Calculated properties

CuHg2BSe4 (I-4) by HSE06 -> theoretical Eg 0.72 eV
CdHgC2N4 (R-3m), 1 + 1 superlattice by PET-MAD-S 1.6 (machine-learned potential) -> heat of formation 0.17 eV atom⁻¹
V6PdPt (P-4m2), (2,2) superlattice by r²SCAN -> volume per atom 13.7 A^3/atom
BaSrMg4Cu2In2 (P4mm), (2,2) superlattice by vdW-DF-cx -> DOS near EF (about ±0.4 eV) 0.652 states/eV per atom
CoCu2Ni2 (I4mm) by r²SCAN -> DOS near EF (about ±0.4 eV) 0.916 states/eV per atom, spin polarisation of the electronic states near the Fermi level -57.96 %, maximum local spin moment 1.985 μB
ferroelectric LiTaO3 (R3c) by HSE06 -> heat of formation -2.80 eV atom⁻¹ [measured: formation enthalpy = -1419.2 kJ/mol (hexagonal, 298 K)]
YNi2SiGe (Pma2), (2,2) superlattice by MACE-MPA-0 (machine-learned potential) -> arithmetic mean of the Voigt and Reuss shear moduli 53.45 GPa, Young's modulus (Voigt–Reuss–Hill average) 139.5 GPa, isotropic Poisson ratio (VRH) 0.304, isotropic aggregate VP 5.392 km/s, shear sound speed (polycrystalline) 2.859 km/s, Debye temperature from elastic constants 380.8 K
SmInTeSe (R3m), (1,1) superlattice by PBEsol -> heat of formation -1.03 eV atom⁻¹
CrW3 (Immm) by rSCAN -> DOS near EF (about ±0.4 eV) 0.521 states/eV per atom
ZrTiS2 (Pmma), (1,1) superlattice by rSCAN -> DOS near EF (about ±0.4 eV) 0.512 states/eV per atom
MgAl2Se2S2 (C2), 1 + 1 superlattice by HSE06 -> average distance from Se to its 3 nearest neighbors 2.452 Å, average distance from S to its 3 nearest neighbors 2.333 Å
BaSrOTe (P4/nmm), (1,1) superlattice by AM05 (remark: doubtful) -> direction-averaged hole mass mh (harmonic mean) 0.653 m_0
Mg4Y6AlZn (P2/c), (2,2) superlattice by SevenNet-l3i5 (machine-learned potential) -> compression modulus 47 GPa
TaTiNb4Mo6 (Cmmm), (2,2) superlattice by PBEsol -> DOS near EF (about ±0.4 eV) 0.861 states/eV per atom
VFeNiPt (P4/mmm), (2,2) superlattice by PBEsol (remark: doubtful) -> volume per atom 12.3 A^3/atom
Ag2CuNiIn4 (P-6m2), (1,1) superlattice by HSE06 -> theoretical Eg 0.00 eV
Ti2AgAu (P2/m), (4,4) superlattice by HISS -> magnetic moment per atom 0.81 μB per atom
BaPtSnGe2 (I4mm) by HSE06 -> heat of formation -0.69 eV atom⁻¹
MnPtNi6 (P4/mmm), 1 + 1 superlattice by r²SCAN (remark: doubtful) -> volume per atom 11.6 A^3/atom
ZnIn2GeP4 (I-42m) by BLYP -> theoretical Eg 0.90 eV
CoVSe3 (P21/m) by MACE-MPA-0 (machine-learned potential) -> arithmetic mean of the Voigt and Reuss shear moduli 33.74 GPa, Young's modulus (Voigt–Reuss–Hill average) 84.06 GPa, highest Γ-point phonon frequency of the simulation cell 267.4 cm^-1, isotropic Poisson ratio (VRH) 0.246, isotropic aggregate VP 3.982 km/s, shear sound speed (polycrystalline) 2.312 km/s
vanadium ditelluride (P-3m1) by SCAN+rVV10 -> volume per atom 25.5 A^3/atom [measured: VTe2 (C2/m): volume = 24.47 Å³/atom (diffraction)]
Cu2InGaO4 (R-3m), (1,1) superlattice by HSE06 -> heat of formation -1.27 eV atom⁻¹
Y2FeAu (P4/mmm) by PBEsol -> volume per atom 20.3 A^3/atom